Simulation summary

Calculations on Al2PAs in P-4m2 (+3% biaxial strain in the (001) plane) with HSEsol yield a calculated minimum direct band gap of 1.758 eV.
Calculations on Hf4CN3 in Pm-3m, no. 221 with LAK yield an average DOS within approximately ±0.2 eV of the Fermi level of 0.247 states/eV per atom.
Calculations on zinc-blende ZnS in F-43m, no. 216 (sheared by +4.5% between the [001] and [110] axes) with RPBE+D3 yield an E_strained − E_unstrained of 5.504 meV per atom and a shear stress σs of 2.010 GPa.
Calculations on B2AsSb in R3m, no. 160 (+3% [0001] uniaxial strain, lateral dimensions fixed) with PBE+D3 yield a conduction-band effective mass of 0.31 m_e.
Calculations on hexagonal-diamond Ge in P63/mmc (at 6 GPa) with PBEsol (remark: without LO-TO splitting) yield a highest phonon wavenumber at q = 0 (without LO–TO splitting) of 310 cm-1. In the lab, Ge (4-layer polytype, P63/mmc) at ambient pressure shows a highest zone-centre phonon of 299 cm⁻¹ (powder, Raman).
Calculations on Ti3HfC4 in Pm-3m, no. 221 with optB88-vdW yield an average DOS within approximately ±0.4 eV of the Fermi level of 0.157 states/eV per atom.
With HSE06, we obtain for 3C-SiC in F-43m, no. 216 a calculated Eg of 2.26 eV. As measured, it has a band gap of 2.2 eV (3C, bulk).
Calculations on Hf2Ge in I4/mcm (+0.75% biaxial strain in the (001) plane) with PBEsol yield a lattice strain Δd/d0 of the (001) planes of -0.437 %.
Calculations on AlGaIn2N4 in P-42m, no. 111 with B3LYP yield a calculated Eg of 2.30 eV.
Calculations on B2PSb in R3m with PBEsol yield a Debye temperature from elastic constants of 629.9 K.
Calculations on Cu2AgSb in P-6m2, no. 187 with vdW-DF-cx yield a mean atomic volume of 17.9 A^3/atom.
Calculations on GaBAs2 in P-4m2, no. 115 (+2.4% equibiaxial strain in (001), other strain components zero) with r²SCAN yield a ⟨dNN⟩ of 2.255 Å, a minimum distance from Ga to its nearest neighbors of 2.419 Å and a longest Ga–neighbour distance in the first coordination sphere of 2.419 Å.